Formula	Symmetry	System	Theory	Remark	Result	expt.
Hf2Si4C5	R-3m	-	rVV10	-	density 6.677 g/cm³; mean distance to the nearest neighbour 2.002 Å; lattice constant a 3.140 Å; lattice constant c 46.26 Å; mean distance from the Hf site to its 6 nearest neighbours 2.375 Å	-
In2ScAlO6	Cm	-1% uniaxial strain along [100]	DFT (PBE)	-	energy relative to the unstrained cell 0.323 meV/atom; uniaxial stress, positive in tension -0.793 GPa	-
ordered In$_{0.5}$Ga$_{1.5}$O$_3$	#146	-	GW (G0W0 from PBE)	-	calculated smallest direct gap 3.918 eV	In0.5Ga1.5O3 (alloy, monoclinic beta-Ga2O3 type (dominant), C2/m): band gap = 4.55 eV (film)
rock-salt calcium sulfide	-	+2.4% biaxial (111) strain at constant perpendicular cell length	DFT (PBE)	-	lowest optical phonon at the zone centre (negative if imaginary) 190.5 cm⁻¹; mean electronic relative permittivity 4.902; long-wavelength refractive index (mean over directions) 2.214; birefringence (extraordinary less ordinary index) -0.011	-
ordered Hf$_{0.75}$Ti$_{0.25}$O$_2$	#215	-	DFT-LDA	-	calculated band gap 3.36 eV	-
strontium zirconium indium nitride Sr$_3$Zr$_3$In$_2$N$_2$	#115	(001) in-plane biaxial strain of -2.4%	DFT (PBEsol)	-	strain normal to the (001) plane 1.569 %	-
AsCdClCo	#160	pressure: 1 GPa	rSCAN	-	calculated band gap 0.00 eV	-
Sc2MnFeSi2	P-4m2	-	DFT (PBEsol)	-	volume 15.2 Å³ per atom	-
ordered Mg$_{0.2}$Zn$_{0.8}$S	#160	-2.4% uniaxial strain parallel to [11-20]	DFT (r2SCAN)	-	lattice constant a 3.848 Å; lattice constant c 47.44 Å; density 3.718 g/cm³; mean distance to the nearest neighbour 2.337 Å; shortest distance from Zn to its first shell of neighbours 2.328 Å; longest distance from Zn to its first shell of neighbours 2.348 Å	-
Ga2Al2SbAs3	Cm	+0.75% biaxial strain in the (010) plane	GFN1-xTB (tight binding)	-	volume 24.1 Å³ per atom	-
cobalt nickel silicide Co$_2$NiSi$_6$	#139	-	PET-OMat-S (machine-learned potential)	-	lowest optical phonon at the zone centre (negative if imaginary) 134.0 cm⁻¹	-
Pb$_8$S$_3$Se$_3$Te$_2$	#6	-	DFT-LDA	-	mean electron effective mass 0.37 electron masses	-
tungsten digermanide	#139	with the lattice vectors of WSi$_2$	DFT (PBE)	-	lowest optical phonon at the zone centre (negative if imaginary) 201.8 cm⁻¹	-
Cd$_5$HgS$_3$Te$_3$	#156	(11-20) in-plane biaxial strain of +2%	DFT (r2SCAN)	-	volume 30.8 Å³ per atom	-
scheelite SrWO4	I41/a	+2.4% uniaxial strain along [001]	PET-MAD-S 1.6 (machine-learned potential)	-	energy relative to the unstrained cell 2.041 meV/atom; uniaxial stress, positive in tension 1.878 GPa	-
Ge$_3$Si$_2$Sn	#156	(11-20) in-plane biaxial strain of -2.4%	DFT (PBE)	-	energy relative to the unstrained cell 12.10 meV/atom; mean in-plane stress, positive in tension -3.224 GPa	-
sodium chromite	#12	with the lattice vectors of NaVO$_2$	DFT (PBEsol)	-	net magnetic moment 0.00 μB per atom	-
Ag$_6$I$_2$STe	#5	-2.25% uniaxial strain parallel to [001]	PBEsol+D3	-	calculated smallest direct gap 0.417 eV	-
strontium mercury bromide SrHgBr$_3$	#161	-	BLYP	doubtful: it includes the strain energy of another functional's geometry	formation energy -1.33 eV per atom	-
rutile TiO2	P42/mnm	-1% uniaxial strain along [100]	DFT (PBEsol)	-	energy relative to the unstrained cell 0.442 meV/atom; uniaxial stress, positive in tension -1.194 GPa	-
SnMoS4	P-6m2	+0.75% biaxial strain in the (0001) plane	PET-MAD-S 1.6+D3(BJ) (machine-learned potential)	-	volume 20.3 Å³ per atom	-
ordered Ga$_{0.5}$Al$_{0.5}$Sb	#26	-	DFT (PBE)	-	longest distance from Al to its first shell of neighbours 2.705 Å	-
scandium titanium aluminum oxide Sc$_3$TiAl$_2$O$_9$	#123	-	SCAN	doubtful	density of states within about 0.4 eV of the Fermi level 0.215 states/eV per atom	-
CGe$_3$Sn$_4$	#38	-	DFT (PBE)	-	formation energy 0.41 eV per atom	-